Computed values

We ran DFT-PBEsol on SbTeSe [C2/m] and found that its G_Hill is 11.03 GPa, its Young's modulus E in the Hill approximation is 28.35 GPa, its Hill-averaged Poisson ratio is 0.285, its polycrystalline longitudinal sound velocity is 2.430 km/s, its v_t (polycrystal) is 1.333 km/s and its elastic-constant Debye temperature T_D is 143.5 K. We ran DFT-r2SCAN on a neutral interstitial H atom in zirconium cobalt selenide (Zr6CoSe2) [P31m, trigonal] (27-atom host supercell, chemical potentials taken from the elemental phases) and found that its energy of formation is -0.34 eV. When RbAlF2Cl2 [P4/mmm, tetragonal] is calculated with DFT-r2SCAN, the bulk modulus K is 59 GPa. When the (11-20) facet of yttrium copper arsenide (Y2CuAs2) [P6_3/mmc, hexagonal] (thickness t = 6.1 Å) is calculated with DFT-HSE06, the work function φ is 3.36 eV. When a thin (010)-oriented layer of yttrium nickel germanide (Y2NiGe) (roughly 8 angstroms thick, using the ordered phase's crystallographic axes, outermost nickel atoms replaced by platinum) is calculated with DFT-PBEsol, the mean distance to the closest neighbouring atom is 2.668 Å, the distance between the outermost atomic planes is 6.181 Å and the nearest-neighbor distance between a substituted site and the rest of the film is 2.736 Å. We ran DFT-r2SCAN on a Ga atom occupying an Al lattice site in chalcopyrite lithium aluminum telluride (1/16 substitution) and found that its cell parameter a is 6.389 Å, its unit-cell parameter c is 11.83 Å, its average distance from the dopant site to its 4 nearest neighbors is 2.635 Å and its volume change per atom is -0.011 %. We ran DFT-PBEsol on a Na atom occupying a Ba lattice site in barium copper oxide (BaCu2O2) [I4_1/amd, tetragonal] (1/6 substitution) and found that its computed widest gap in the density of states around E_F is 1.507 eV and its computed energy gap between occupied and unoccupied states is 0.000 eV. We ran DFT-HSE06 on the (11-20) facet of Ru-Co-Pt-Al compound RuCo2PtAl4 [R-3m, rhombohedral] (thickness t = 6.2 Å) and found that its work function φ is 4.67 eV. We ran DFT-r2SCAN on the (001) surface of Fe8Al2Si [C2/m] (10.6 Å film) and found that its total magnetic moment per atom is 1.68 μB per atom. When the (100) surface of BeZn2Te3 [Imm2] (6.3 Å film) is calculated with DFT-HSE06, the conduction band minimum below the vacuum level is 3.51 eV. When a Hf atom occupying a Pd lattice site in Pd-Al compound PdAl [P2_13, cubic] (1/16 substitution) is calculated with TM (remark: doubtful: it includes the strain energy of another functional's geometry), the energy of substitution is 2.32 eV. We ran DFT-PBEsol on the (100) facet of hafnium tungsten iridium oxide (Hf2WIrO8) [Cmm2, orthorhombic] (thickness t = 10.2 Å) (remark: doubtful: the cell isn't fully relaxed) and found that its N(E) within ~0.2 eV of E_F is 0.413 states/eV per atom. We ran DFT-r2SCAN on an In atom occupying an Al lattice site (site 1 of 3) in Ti-Ru-Al compound TiRu6Al5 [C2/m, monoclinic] (1/15 substitution) and found that its cell parameter a is 4.265 Å, its lattice parameter b is 12.75 Å, its unit-cell parameter c is 6.022 Å, its average distance from the dopant site to its 8 nearest neighbors is 2.666 Å and its volume change per atom is 1.391 %. When the (11-20) facet of lanthanum aluminum germanide (LaAl2Ge2) [P-3m1, trigonal] (thickness t = 6.4 Å) is calculated with DFT-PBEsol, the work function φ is 3.69 eV. We ran optB88-vdW on the (110) facet of scandium gold selenide (Sc4AuSe3) [P2/c, monoclinic] (thickness t = 9.8 Å) and found that its work function φ is 3.00 eV. We ran DFT-HSE06 on a Mo atom occupying an Ag lattice site in wurtz-stannite Ag2CdGeS4 (1/8 substitution) and found that its computed widest gap in the density of states around E_F is 0.942 eV, its computed energy gap between occupied and unoccupied states is 0.942 eV, its M_tot per cell is 1 Bohr magnetons and its largest local spin magnetic moment μ_spin is 0.587 Bohr magnetons. When undoped Ag2CdGeS4 (Pna21) is measured, the band gap is 2.32 eV (UV/vis/NIR diffuse reflectance).